Computed values

Within DFT (PBEsol), PbHgSSe (space group R-3m) is found to have a volume of 24 Å³/atom.

Within CHGNet 0.3.0+D3(BJ) (machine-learned potential), GeO2 (space group P21/c) is found to have a volume of 17 Å³/atom. As measured, GeO2 (P42/mnm) has a volume of 9.21 Å³/atom (diffraction).

Within CHGNet 0.3.0 (machine-learned potential), diamond cubic elemental tin is found to have a volume of 37 Å³/atom. As measured, it has a volume of 34.19 Å³/atom (diffraction).

Mn<sub>2</sub>Nb<sub>5</sub> (space group I4/mmm) was studied in DFT (PBEsol), where its volume equals 16 Å³/atom.

Within SevenNet-0 (machine-learned potential), BiVCl<sub>6</sub> (space group R-3) is found to have a volume of 27 Å³/atom.

Within DFT (PBEsol), Zr<sub>6</sub>SnBi<sub>2</sub> (space group P-62m) is found to have a volume of 23 Å³/atom.

Within DFT (PBEsol), Ti<sub>4</sub>Nb<sub>4</sub>Mo<sub>4</sub>CoCu<sub>3</sub> (space group P-43m) is found to have a volume of 15 Å³/atom.

Within EAM (force field), TiCo<sub>5</sub> (space group F-43m) is found to have a volume of 12 Å³/atom.

CdClI (space group P2/m) was studied in r2SCAN+D3(BJ), where its volume equals 31 Å³/atom.

Within MACE-MPA-0 (machine-learned potential), CaCu<sub>2</sub>O<sub>3</sub> (space group Pmmn) (under biaxial strain of +1% in the (001) plane) is found to have a volume of 13 Å³/atom.

Within r2SCAN meta-GGA, Ti<sub>3</sub>AuIn<sub>2</sub> (space group P4/mmm) (under biaxial strain of -3% in the (001) plane) is found to have a volume of 18 Å³/atom.

perovskite rubidium calcium hydride was studied in PBEsol+D3(BJ), where its volume equals 17 Å³/atom. When RbCaH3 (Pm-3m) is measured, the volume is 18.80 Å³/atom (diffraction).

Ni (space group R-3m) was studied in PET-OMat-S (machine-learned potential), where its volume equals 11 Å³/atom. In the lab, Ni (Fm-3m) shows a volume of 10.94 Å³/atom (diffraction).

Au<sub>7</sub>Cu (space group I4/mmm) was studied in vdW-DF3-opt2, where its volume equals 17 Å³/atom.

Within r2SCAN meta-GGA, Hf<sub>4</sub>VCN<sub>4</sub> (space group I4mm) is found to have a volume of 11 Å³/atom.

Within HSE06+D3(BJ), HfTiS<sub>3</sub>Se (space group Pm) is found to have a volume of 20 Å³/atom.